1. alpha-Hg2MoO4 (C2/c), +2.4% uniaxial strain along [001]: LDA electron effective mass m* 0.54 m_0
2. 14H-SiC, -1.6% biaxial strain in the (0001) plane: MACE-MPA-0 (machine-learned potential) mean atomic volume 10.3 Å³ per atom [measured: unstrained SiC (P3m1): volume = 10.35 Å³/atom (diffraction)]
3. 2H-Au, -0.5% biaxial strain in the (11-20) plane: optB88-vdW mean atomic volume 18.5 Å³ per atom [measured: unstrained Au (P63/mmc): volume = 17.77 Å³/atom (diffraction)]
4. ordered Hf0.5Ti0.5S2 (P2/m, No. 10): LDA (remark: doubtful: it includes the strain energy of another functional's geometry) formation energy per atom -1.58 eV per atom
5. delafossite ScAgO2: optB88-vdW mean atomic volume 14.0 Å³ per atom
6. MgZnHfSnO6 (R3, No. 146): HSE06@PBE calculated energy gap 4.99 eV
7. Ti2W3 (C2/m, No. 12): PBE (remark: doubtful: it includes the strain energy of another functional's geometry) formation energy per atom -0.04 eV per atom
8. CaPbHf2O6 (P4/mmm, No. 123): r2SCAN mean atomic volume 13.8 Å³ per atom
9. δ-NbN: PET-OMAD-S (machine-learned potential) modulus of rigidity (Hill average) 167.1 GPa, Young's modulus (Voigt–Reuss–Hill average) 432.8 GPa, c11 687.0 GPa, c12 184.2 GPa, c44 126.4 GPa, Poisson's ratio ν_H in the Hill approximation 0.295 [measured: shear modulus = 165 GPa (Voigt average of elastic constants measured by neutron scattering), Young's modulus = 360 GPa (cubic, 298 K), C11 = 608 GPa (295 K, neutron scattering), C12 = 134 GPa (295 K, neutron scattering), C44 = 117 GPa (295 K, neutron scattering), Poisson's ratio = 0.26 (sound velocity)]
10. Ti3PtSi4 (Pm, No. 6), -1% uniaxial strain along [001]: PBEsol longest Ti bond length in the first coordination shell 2.735 Å
11. Ti2ZrO6 (Immm, No. 71): SevenNet-l3i5+D3(BJ) (machine-learned potential) mean atomic volume 9.9 Å³ per atom
12. CaCu5 (P6/mmm, No. 191): PBE+D3(BJ) mean atomic volume 14.4 Å³ per atom